Calculated properties

HSE gives LuAu3Te3 in R-3c a calculated E_g of 0.3 eV. HSE predicts that HeFe2F6 in Fm-3m has a calculated E_g of 5.6 eV. r²SCAN predicts that LiBeN in P2_1/c has a calculated E_g of 3.3 eV. HSE predicts that Pb2WO5 in C2/m has a calculated E_g of 4.0 eV. In the lab, Pb2WO5 (C2/m) shows an optical gap of 3.9 eV (at an unstated temperature, by ultraviolet and visible reflectance, on a powder). r²SCAN predicts that BaSF in Cmce has a calculated E_g of 2.2 eV. Measurements on BaSF (C2/m) find a band gap of 2.7 eV (optical reflectance). r2SCAN+rVV10 gives LuThBi in I4/mmm a calculated E_g of 0.0 eV. r²SCAN gives NaLi2As in P63/mmc a calculated E_g of 1.4 eV. r²SCAN predicts that Cu2HgI4 in I-4 has a calculated E_g of 0.8 eV. Measurements on Cu2HgI4 (I-42m) find a band gap of 1.96 eV (film, optical measurement). GGA-PBE gives VIr3 in I4/mmm a calculated E_g of 0.0 eV. r²SCAN gives FeCrS3 in C2/m a calculated E_g of 0.8 eV. r2SCAN+U gives Ba2Co2O5 in Pmma a calculated E_g of 1.5 eV. HSE gives HgSb2O6 in P-31m a calculated E_g of 2.2 eV.